Computed values

We ran r2SCAN on Au5Al2 (C2/c) and found that its average imaginary part of the interband relative permittivity (800–2500 nm) is 56.
When uranyl divanadate (P21/c) is calculated with r2SCAN, the cell volume per atom is 16.1 Å³ per atom. Experimentally, it has a volume of 15.70 Å³/atom (diffraction).
When Ba3 O5 Sc2 Te1 (P4/mmm) is calculated with r2SCAN, the Pugh's ductility index (B/G) is 1.68, the longitudinal wave speed cL is 5.08 km/s, the shear sound velocity is 2.92 km/s, the Debye sound velocity vD is 3.25 km/s, the Debye temperature is 362 K and the κph,min is 0.85 W m-1 K-1.
We ran r2SCAN on Ir2 Ru1 (I4/mmm) and found that its Ru 4d PDOS per atom integrated over occupied states is 7.1, its occupied Ru 4d band centre relative to EF is -3.39 eV, its Ir 5d PDOS per atom integrated over occupied states is 7.8 and its occupied Ir 5d band centre relative to EF is -3.86 eV.
We ran r2SCAN on Cu5 Pd1 Zn2 (Pbam) and found that its lightness (L*) is 87, its a* is 1, its b* value is 10 and its chroma (C*ab) is 11.
When Eu2ZnAl7 (P4mm) is calculated with r2SCAN, the Eu 5d PDOS per atom integrated over occupied states is 1.9, the occupied Eu 5d band centre relative to EF is -2.79 eV, the Eu 4f PDOS per atom integrated over occupied states is 6.8, the occupied Eu 4f band centre relative to EF is -0.49 eV, the Zn 3d PDOS per atom integrated over occupied states is 9.9 and the occupied Zn 3d band centre relative to EF is -7.85 eV.
When Cu2Zn (I41/amd) is calculated with r2SCAN, the R at λ = 450 nm is 44 %, the R at λ = 550 nm is 77 %, the R at λ = 633 nm is 92 % and the R at λ = 650 nm is 93 %.
When La9Ru4In5 (I4/mmm) is calculated with r2SCAN, the cell volume per atom is 27.5 Å³ per atom.
We ran r2SCAN on Al3 La2 Pt4 Si1 (P-4m2) and found that its ε″ (interband, 3 eV) is 7.9 and its ε″ (interband, 5 eV) is 8.6.
We ran r2SCAN on Hf3 Rh1 (P4/mmm) and found that its bulk modulus is 136 GPa.
We ran r2SCAN on Pd5 Sb1 Sn1 (P4/mmm) and found that its DOS at EF with SOC is 0.39 per eV per atom.
We ran r2SCAN on Al1 Hf1 Mo1 (Amm2) and found that its DOS(EF) is 0.77 per eV per atom.